Simulation summary

- SrCdSn2O6 in R3: MACE-MPA-0 (machine-learned potential) shear modulus (Hill average) 44.71 GPa, Young's modulus (Hill average) 118.8 GPa, highest zone-centre vibration of the computed cell 584.3 cm⁻¹, energy of mixing from CdSnO3 and SrSnO3 in the R-3 structure -6.411 meV/atom, Poisson's ratio (Hill average) 0.328, longitudinal speed of sound in a polycrystal 5.324 km/s
- tetragonal Cd1 In2 S4 in P-42m: HSE06 volume 26.3 Å³ per atom [experiment: Cd1 In2 S4 (Fd-3m): volume = 22.48 Å³/atom (diffraction)]
- cubic Ru2 Si1 Zr1 in Fm-3m: r2SCAN lowest optical phonon at the zone centre (negative if imaginary) 218.5 cm⁻¹, mean lattice thermal conductivity at 300 K 15.93 W/(m K), mean lattice thermal conductivity at 300 K with a single isotope of each element 18.04 W/(m K)
- monoclinic O4 Pt1 Sn1 in P2/m: PET-OMAD-S (machine-learned potential) bulk modulus 205 GPa
- 4H-SiC, -2.4% biaxial strain in the (0001) plane: SCAN+rVV10 energy relative to the unstrained cell 24.72 meV/atom, mean in-plane stress, positive in tension -16.71 GPa
- HfTi2GeC4 in P3m1: r2SCAN formation energy -0.21 eV per atom
- tetragonal Al3 Ni2 W1 in P4/mmm: HSE06 (remark: doubtful: it includes the strain energy of another functional's geometry) formation energy -0.45 eV per atom
- tetragonal Al1 In1 Sc3 Zn1 in I4/mmm: LDA density of states within about 0.4 eV of the Fermi level 0.667 states/eV per atom